| formula | symmetry | case | theory | remark | result | measured |
|---|---|---|---|---|---|---|
| YNi2CuGa4 | R-3m | (11-20)-oriented surface, 10.1 Å thin film | DFT-LDA | doubtful: it includes the strain energy of another functional's geometry | surface energy σ 1.4 J/m2 | - |
| CoPt3 | I4/mmm | - | MACE-MPA-0 (machine-learned potential) | - | volume per atom 15 A^3/atom | CoPt3 (Pm-3m): volume = 14.06 Å³/atom (diffraction) |